Al(OH)2Br·2H2O (C2/c): theory against experiment

Volume
- expt.: 10.96 Å³/atom (296 K, diffraction)
- calculated, r2SCAN+rVV10: 10.74 Å³/atom